First-principles data

Task: estimate the PET-OMat-S (machine-learned potential) result for Br6 K1 Na1 Te1 (P312, #149) (uniaxial [11-20] strain of +0.5%).
Answer: strain energy per atom 0.030 meV/atom and uniaxial normal stress (compression negative) 0.048 GPa

Q: What does PBEsol+SOC give for EuIrGe2 (R-3m)?
A: The net magnetic moment μ is 1.7 μ_B/atom.

Task: estimate the DFT-PBEsol result for intermetallic Sc3AgGa5 (P-62m, #189).
Answer: electrical resistivity at 300 K 60 μΩ·cm

Task: estimate the LDA+U result for dysprosium cobalt silicide (DyCoSi3) (I4mm, #107).
Answer: DOS within ~0.2 eV of E_F 0.329 states/eV per atom, spin polarization near the Fermi level -5.75 % and maximum local spin moment 4.920 μ_B

Task: estimate the DFT-PBEsol result for MnRuPdAl (F-43m) (remark: not the ground state).
Answer: DOS within ~0.2 eV of E_F 0.562 states/eV per atom, mean Fermi velocity ⟨v_F⟩ 1.737 10⁵ m/s, spin polarization near the Fermi level 84.77 %, G_H 97.33 GPa, modulus of elasticity (Hill average) 251.3 GPa and elastic stiffness coefficient c11 291.2 GPa

Q: What does DFT-r2SCAN give for Mg2KInS4 (I-42m)?
A: The electron effective mass is 0.28 m₀.

Q: What does r²SCAN+rVV10 give for intermetallic Mo3IrCuAl3 (P3m1, #156)?
A: The calculated band gap is 0.0 eV.

Task: estimate the DFT (LDA) result for L12 Pt3Ag (Pm-3m, #221) (+0.8% equibiaxial strain in (001)).
Answer: calculated band gap 0.0 eV

Q: What does DFT (LDA) give for ordered Cd0.125Mg0.875O (P3m1, #156) (remark: doubtful: it includes the strain energy of another functional's geometry)?
A: The E_f is -2.8 eV atom⁻¹.

Q: What does DFT-r2SCAN give for Al1 Ga3 N3 P1 (Pm, #6) (uniaxial [100] strain of +0.8%) (remark: without LO-TO splitting)?
A: The ω_max(Γ) is 633 cm⁻¹.

Q: What does SOGGA give for intermetallic Nb6PdGa (Pm-3, #200)?
A: The E_f is -0.2 eV atom⁻¹.

Task: estimate the WC result for yttrium scandium oxide (Y3ScO) (Pm-3m, #221).
Answer: DOS within ~0.2 eV of E_F 1.147 states/eV per atom, G_H 33.09 GPa, modulus of elasticity (Hill average) 86.30 GPa, elastic stiffness coefficient c11 94.64 GPa, elastic stiffness coefficient c12 62.75 GPa and elastic stiffness coefficient c44 53.71 GPa

When unstrained KCoO2 (P4/nmm) is measured, the volume is 14.36 Å³/atom (diffraction).
Task: estimate the B3LYP result for potassium cobalt oxide (KCoO2) (P4/nmm, #129) (+2% equibiaxial strain in (001)) (remark: not the ground state).
Answer: volume 15 Å3/atom

Task: estimate the DFT-r2SCAN result for Na3 P1 Te4 (I-43m, #217).
Answer: volume 31 Å3/atom

Q: What does PET-OMAD-S (machine-learned potential) give for gold indium silver antimonide (Au2InAg2Sb) (P-4m2, #115)?
A: The lowest zone-centre optic mode frequency (negative when imaginary) is 41.70 cm⁻¹.

Task: estimate the DFT-PBEsol result for ordered HgSe0.6Te0.4 (Imm2, #44).
Answer: bulk modulus K 47 GPa

Task: estimate the SOGGA11 result for intermetallic La2NiSn (R3m, #160) (remark: doubtful: the cell isn't fully relaxed).
Answer: DOS within ~0.2 eV of E_F 0.497 states/eV per atom and mean Fermi velocity ⟨v_F⟩ 3.670 10⁵ m/s

Q: What does r²SCAN+D3(BJ) give for ordered Ti0.5Zr0.5S2 (Cm, #8)?
A: The highest zone-center phonon frequency of the computed cell is 372.5 cm⁻¹.

Task: estimate the DFT-PBEsol result for Rb2AuI (P4/mmm).
Answer: hole effective mass (harmonic mean over directions) 0.380 m₀, G_H 8.75 GPa, modulus of elasticity (Hill average) 21.85 GPa, elastic stiffness coefficient c11 28.90 GPa and elastic stiffness coefficient c12 7.60 GPa

Q: What does DFT-PBEsol give for K2 Pb1 S1 Te1 (P2_1/m, #11)?
A: The bulk modulus K is 14 GPa.

When CaPtGe (Pnma) at ambient pressure is measured, the volume is 19.59 Å³/atom (diffraction).
Task: estimate the DFT-r2SCAN result for calcium platinum germanide (CaPtGe) (Imm2, #44) (under 4.5 GPa).
Answer: volume 19 Å3/atom

Task: estimate the PBEsol+D3 result for Mg2Cd2S3Se (P3m1).
Answer: electron effective mass 0.17 m₀

Q: What does PET-OMat-S (machine-learned potential) give for ZrPtGe (P63mc)?
A: The lowest zone-centre optic mode frequency (negative when imaginary) is 76.19 cm⁻¹.

Q: What does DFT-PBEsol give for NaAlAsH (P63mc) (-1% uniaxial strain along [11-20])?
A: The volume is 18 Å3/atom.